Crystal, Space group, Case, Functional, Remark, Result, experiment
Cr3Si-type triniobium aluminide, -, "substitutional Re on the Al site (Re_Al), 1 in 8", PET-OMAD-S (machine-learned potential), -, substitution energy 0.01 eV, -
MoCo2Pt, -, "thin film exposing the (100) face, about 7 Å thick, with Ni for the outermost Co", DFT-PBEsol, -, mean distance to the nearest neighbour 2.475 Å; height between the outermost atoms 5.463 Å; distance from a replaced site to the nearest atom of the rest of the film 2.445 Å, -
UCdO4, R-3m, "Tl substituting for Cd, 1 in 4", RS-DDH, -, theoretical widest gap near the Fermi level 1.535 eV; theoretical gap between filled and empty levels 0.911 eV; net spin moment of the cell 1 μB; largest spin moment on one atom 0.231 μB, -
CaMgGa3, I-4m2, -, DFT-r2SCAN, -, density of states within about 0.2 eV of the Fermi level 0.219 states/eV per atom, -
RbLiPdF6, No. 149, -, WC, -, bulk modulus 29 GPa, -
zirconium disulfide(1 0 0) surface, No. 11, 9.6 Å film, DFT-PBEsol, -, ionization energy 5.93 eV, "ZrS2 (P-3m1): ionisation energy = 6.9 eV (single crystal, (001) face, photoemission threshold)"
HfSnPtSe6, -, "substitutional Pb on the Sn site (Pb_Sn) in a sheet, 1 in 4", DFT-PBEsol, -, electron affinity 5.26 eV, -
FeIrB(0 1 0) surface, No. 43, 9.7 Å film, r²SCAN+rVV10, -, work function 5.29 eV, -
VMoN, P4/nmm, "(100) surface, 7.2 Å film", vdW-DF2, doubtful: it includes the strain energy of another functional's geometry, surface energy 2.18 J/m², -
Pb3SnSe4, No. 2, "neutral vacant Sn site (Va_Sn), 32-atom cell, from the pure elements", DFT-r2SCAN, doubtful, formation energy 1.15 eV, -
BaMnN3(1 0 0) surface, No. 63, 6.2 Å film, DFT-r2SCAN, "doubtful: the cells may differ in a second way, such as a distortion that only some of them made, so their differences needn't come from the stated change", magnetic moment 0.50 μB per atom, -
Rb2HgGeSe4(0 0 1) surface, No. 121, 10.4 Å film, DFT-r2SCAN, -, mean distance to the nearest neighbour 2.665 Å; distance between the film's outermost nuclei 9.938 Å; shortest distance between two atoms 2.329 Å, -
ScAg3As2O8, No. 12, -, rSCAN, doubtful: it includes the strain energy of another functional's geometry, formation energy -1.45 eV per atom, -
Hf3Nb3CoSb2, No. 189, -, MACE-MPA-0 (machine-learned potential), -, shear modulus (Hill average) 55.07 GPa; Young's modulus (Hill average) 148.8 GPa; elastic constant C11 217.6 GPa; elastic constant C12 136.4 GPa; elastic constant C13 134.3 GPa; elastic constant C33 250.4 GPa, -
CaMg5Pt6(0 1 0) surface, No. 65, 12.7 Å film, DFT-r2SCAN, doubtful, density of states within about 0.2 eV of the Fermi level 0.308 states/eV per atom, -
barium indate, No. 12, "substitutional Mg on the In site (Mg_In), 1 in 8", DFT-PBEsol, -, substitution energy -0.44 eV, -
ordered Sn0.5Ge0.5Se0.5Te0.5, No. 9, -, MACE-MPA-0 (machine-learned potential), -, lowest optical phonon at the zone centre (negative if imaginary) 43.48 cm⁻¹, -
aluminum sulfide, No. 12, -, DFT-HSE06, -, theoretical band gap 2.66 eV, "Al2S3 (α, P61): band gap = 4.1 eV (300 K)"
LaB2C, No. 166, "neutral B-on-C antisite defect (B_C), 48-atom cell, from the pure elements", DFT-r2SCAN, -, formation energy 0.89 eV, -
silica, No. 122, "substitutional Mg on the Si site (Mg_Si), 1 in 16", DFT-r2SCAN, -, net spin moment of the cell 2 μB; largest spin moment on one atom 0.369 μB, -
h-lithium manganese borate, -, "neutral vacant O site (Va_O) (site 1 of 3), 36-atom cell", PBEsol+DMFT, not the ground state, largest lasting moment of a d shell in the paramagnet 4.851 μB; largest instantaneous moment of a d shell 4.866 μB, -
CuPbAsS3, No. 31, "neutral As-on-S antisite defect (As_S) (site 4 of 4), 24-atom cell, from the pure elements", r²SCAN+rVV10, doubtful: it includes the strain energy of another functional's geometry, formation energy 1.65 eV, -
Ca2Pt4Al3Si, No. 115, "substitutional Sn on the Al site (Sn_Al) (5-fold site), 1 in 12", r²SCAN+D3(BJ)-ATM, -, substitution energy 0.90 eV, -
Cr3CoTe4Br4, No. 1, -, rVV10, -, density 5.541 g/cm³; mean distance to the nearest neighbour 2.615 Å; lattice constant a 7.169 Å; lattice constant b 7.385 Å; lattice constant c 7.528 Å; mean distance from Co to its 6 nearest neighbours 2.599 Å, -
TiIrGe, Pnma, -, DFT-PBEsol, -, formation energy -0.76 eV per atom, -
NbVI6, P-31m, "neutral V interstitial, 24-atom cell, from the pure elements", PET-OMat-S+D3(BJ) (machine-learned potential), -, formation energy 0.83 eV, -
BiTeS, C2/m, "(001) surface, 16.9 Å film", DFT-r2SCAN, -, ionization energy 4.54 eV, -
BaAgAl3, I4mm, "neutral Ag-on-Al antisite (5-fold site), 25-atom cell", v2-sregTM, -, density of states within about 0.4 eV of the Fermi level 0.436 states/eV per atom, -
NbPt2, No. 139, -, MACE-MPA-0 (machine-learned potential), -, lowest optical phonon at the zone centre (negative if imaginary) 107.7 cm⁻¹, -
Tl3Cu3Ta2S8, No. 1, -, DFT-r2SCAN, -, lattice constant a 5.541 Å; lattice constant b 7.392 Å; lattice constant c 10.26 Å, -
Mg7Y3Ru, P63/mmc, "La substituting for Y, 1 in 12", mBEEF, doubtful: it includes the strain energy of another functional's geometry, substitution energy 0.01 eV, -
Sr2CaInN, No. 123, "substitutional La on the Sr site (La_Sr), 1 in 16", vdW-DF2, -, density of states within about 0.4 eV of the Fermi level 0.851 states/eV per atom, -